With MACE-MPA-0 (machine-learned potential), we obtain for Fe (Im-3m) ((001) biaxial strain, ε = -1.6%) a strain energy of 5.259 meV atom⁻¹ and a half-trace of the in-plane stress tensor (compression negative) of -4.370 GPa.
With DFT (LDA), we obtain for ordered Al0.75Ga0.25N (P3m1) a theoretical band gap of 3.20 eV. In the lab, Al0.75Ga0.25N (alloy, wurtzite, P63mc) shows a band gap of 5.25 eV (film, 300 K, deep-UV photoluminescence).
Calculations on SnZnO2 (P4mm) with PBE+D3 yield a volume of 17.0 Å³/atom.
Calculations on Cu3Zn3OS5 (P3m1) with DFT (LDA) yield a lowest zone-center optical phonon frequency (negative if imaginary) of -75.70 cm⁻¹.
Calculations on Nd2ZnO4 (I4/mmm) with SevenNet-0 (machine-learned potential) yield an elastic stiffness constant C44 of 28.46 GPa, a ν (Hill average) of 0.328, a longitudinal acoustic velocity (polycrystalline average) of 5.299 km/s, a S-wave velocity of the polycrystalline material of 2.682 km/s and a Debye characteristic temperature from elastic data of 369.6 K.
Calculations on TiMo2C3 (P-6m2) (+4.5% biaxial strain in the (0001) plane) with DFT (r2SCAN) yield an electronic DOS in a window of about ±0.4 eV centered on the Fermi energy of 0.415 states/eV per atom.
With WC, we obtain for InAlAsSb (Pm) (on the lattice of GaAlAsSb) (remark: doubtful: the gap is so narrow that the bands may be crossed or inverted) a theoretical E_g^dir of 0.083 eV.
With PW91, we obtain for Sr2HfSnO6 (I4/m) (remark: doubtful) a reciprocal of the direction-averaged inverse hole effective mass of 2.342 m_e.
Calculations on Mg2TiGeO6 (R3) with DFT (PBE) yield a volume of 10.3 Å³/atom.
With DFT (r2SCAN), we obtain for Pt2SbAs (P-6m2) (remark: doubtful: the average over energy may be far from the value at the Fermi level itself, and can even change the other way) an electronic DOS in a window of about ±0.2 eV centered on the Fermi energy of 0.448 states/eV per atom.
With DFT (PBEsol), we obtain for cubic SrTiO3 ((001) biaxial strain, ε = +1.5%) a lowest zone-center optical phonon frequency (negative if imaginary) of -163.6 cm⁻¹ and an average high-frequency dielectric constant of 6.396. As measured, unstrained SrTiO3 (Pm-3m) has an electronic permittivity of 6.2 (square of refractive index).
With RPBE, we obtain for Bi2ScFeO6 (Cm) a magnetization M of 0.50 μ_B/atom.